Simulation summary

We ran HSE06 on Hf2FeCoAl8 in I4/mmm and found that its net magnetic moment is 0.11 μB/atom.
We ran MS2 on Cu3Ni in Fm-3m, no. 225 (same cell size and shape as Cu3Al) and found that its net magnetic moment is 0.00 μB/atom.
When FePt2Hg in P4/mmm, no. 123 is calculated with PBEsol, the net magnetic moment is 0.89 μB/atom.
When Na2MnSnCl6 in R3, no. 146 (same cell size and shape as Na2MnSnBr6) is calculated with LDA, the net magnetic moment is 0.50 μB/atom.
When Sc4LiCu in Cmmm, no. 65 is calculated with PBEsol, the net magnetic moment is 0.14 μB/atom.
When cubic BaFeO3 in Pm-3m (at 3 GPa) is calculated with sX-LDA, the net magnetic moment is 0.80 μB/atom. Experimentally, BaFeO3 (cubic perovskite, Pm-3m) at ambient pressure has a saturation moment per atom of 0.7 μB (powder, in a saturating field, magnetisation).
When D019 WCo3 in P63/mmc (-1% uniaxial strain along [0001]) is calculated with BEEF-vdW, the net magnetic moment is 0.23 μB/atom.
We ran BEEF-vdW on Zr2Hf2CoIrSi4 in C222, no. 21 (same cell size and shape as Zr2Ta2CoIrSi4) and found that its net magnetic moment is 0.12 μB/atom.
We ran r2SCAN+rVV10 on MnHfCl6 in R-3, no. 148 and found that its net magnetic moment is 0.62 μB/atom.
We ran TASK on Co4N (tetracobalt nitride) in Pm-3m, no. 221 (under biaxial strain of +3% in the (111) plane, other dimensions fixed) and found that its net magnetic moment is 1.44 μB/atom.
We ran SCAN+rVV10 on MnPt5 in Cmmm, no. 65 ((010)-plane biaxial strain: -1%) and found that its net magnetic moment is 0.86 μB/atom.
We ran optB88-vdW+SOC on VF2Cl2 in P2/c, no. 13 (under 3 GPa pressure) and found that its net magnetic moment is 0.20 μB/atom.